First-principles data

Formula; Space group; Case; experiment; Functional; Remark; Result
cubic strontium titanate; No. 221; 4 GPa; SrTiO3 (Pm-3m) at ambient pressure: electronic permittivity 6.1 (from refractive index squared); DFT (PBE); -; ⟨ε_∞⟩ 6.198
ReCsSe4; No. 141; -; -; DFT (PBE); doubtful; "⟨ε_∞⟩ 6.492; polarization-averaged long-wavelength refractive index 2.548"
YAgCs2Cl6; No. 225; -; -; RPBE; -; "⟨ε_∞⟩ 3.178; polarization-averaged long-wavelength refractive index 1.782; birefringence (n_e − n_o) 0.000"
H4NF Ih; -; under biaxial strain of -0.5% in the (0001) plane; unstrained H4NF (solid, P63mc): refractive index 1.315 (at 589 nm, hexagonal); DFT (PBEsol); -; "⟨ε_∞⟩ 1.832; polarization-averaged long-wavelength refractive index 1.354; birefringence (n_e − n_o) 0.002"
ZnTe; F-43m; -2% biaxial strain in the (110) plane; unstrained ZnTe (F-43m): electronic permittivity 7.28 (300 K); DFT (PBE); doubtful; ⟨ε_∞⟩ 9.022
CaF2; Fm-3m; -; "electronic permittivity 2.05, refractive index 1.434 (at 589 nm); CaF2 (Fm-3m): size of the birefringence 0.0025 (evaporated film, from columnar microstructure, optic axis normal to film)"; PBE+D3(BJ); -; "⟨ε_∞⟩ 2.286; polarization-averaged long-wavelength refractive index 1.512; birefringence (n_e − n_o) 0.000"
InGaCdO4; R3m; on the lattice of InGaZnO4; -; DFT (PBEsol); doubtful; "⟨ε_∞⟩ 4.718; polarization-averaged long-wavelength refractive index 2.172"
Zn2MgO3; No. 156; 8 GPa; -; DFT (PBEsol); doubtful; "⟨ε_∞⟩ 4.220; polarization-averaged long-wavelength refractive index 2.054"
InS; R3m; -; -; PBE+D3(BJ); doubtful; ⟨ε_∞⟩ 7.191
Tl3AsSe3 (thallium arsenic selenide); No. 160; -; refractive index 3.15 (single crystal, at 3390 nm, light polarised perpendicular to [100]); DFT (PBE); doubtful; "⟨ε_∞⟩ 10.39; polarization-averaged long-wavelength refractive index 3.224"
K2CuAs; Cmcm; at 1.5 GPa; -; DFT (PBE); doubtful; "⟨ε_∞⟩ 6.709; polarization-averaged long-wavelength refractive index 2.590"
hexagonal cadmium telluride; -; under biaxial strain of -3% in the (0001) plane; "unstrained CdTe (F-43m): electronic permittivity 7.1; unstrained CdTe (phase not stated): refractive index 2.84 (visible light, region of no absorption)"; DFT (PBE); doubtful; "⟨ε_∞⟩ 9.039; polarization-averaged long-wavelength refractive index 3.006"
α-quartz SiO2; P3221; +2.4% biaxial strain in the (0001) plane; unstrained SiO2 (α-quartz, P3121): electronic permittivity 2.4; DFT (PBE); -; ⟨ε_∞⟩ 2.364
Cd3F2Br4; I4/mmm; +2.4% biaxial strain in the (001) plane, other dimensions held; -; DFT (PBEsol); -; ⟨ε_∞⟩ 3.331
Al4GaSb5; No. 44; under biaxial strain of +1.5% in the (100) plane; -; DFT (PBEsol); doubtful; "⟨ε_∞⟩ 13.52; polarization-averaged long-wavelength refractive index 3.677"
AuRbSe; No. 63; under biaxial strain of +3% in the (001) plane; -; DFT (PBEsol); -; "⟨ε_∞⟩ 4.723; polarization-averaged long-wavelength refractive index 2.173"
BiScO3 (bismuth scandate); No. 221; 5 GPa; -; DFT (PBE); doubtful; "⟨ε_∞⟩ 10.42; polarization-averaged long-wavelength refractive index 3.228"
rhombohedral barium titanate; -; under biaxial strain of -3% in the (0001) plane; "unstrained BaTiO3 (P4mm): electronic permittivity 5.4, size of the birefringence 0.064 (single crystal, at 600 nm); unstrained BaTiO3 (perovskite): refractive index 2.4 (single crystal, n0)"; DFT (LDA); -; "⟨ε_∞⟩ 5.908; polarization-averaged long-wavelength refractive index 2.431; birefringence (n_e − n_o) -0.081"
defect chalcopyrite cadmium gallium telluride; -; -; refractive index 3 (spectroscopic ellipsometry); DFT (PBE); doubtful; "⟨ε_∞⟩ 9.925; polarization-averaged long-wavelength refractive index 3.150"
ZnMgO2; No. 156; under biaxial strain of +1.5% in the (0001) plane; -; PBE+D3; -; ⟨ε_∞⟩ 3.766
B1 strontium selenide; -; -; electronic permittivity 4.24, refractive index 2.22 (at 589 nm); DFT (PBE); -; "⟨ε_∞⟩ 5.185; polarization-averaged long-wavelength refractive index 2.277; birefringence (n_e − n_o) 0.000"
Sr2MgWO6; I4/m; at 20 GPa; -; DFT (PBE); -; "⟨ε_∞⟩ 4.450; polarization-averaged long-wavelength refractive index 2.110; birefringence (n_e − n_o) 0.019"
CuAg2TeS3Cl; Cm; -; -; DFT (PBE); doubtful; ⟨ε_∞⟩ 8.201
cubic zinc selenide; -; under biaxial strain of -1% in the (001) plane; unstrained ZnSe (F-43m): electronic permittivity 5.9, refractive index 2.41 (at 10600 nm); DFT (PBEsol); doubtful; "⟨ε_∞⟩ 7.406; polarization-averaged long-wavelength refractive index 2.721"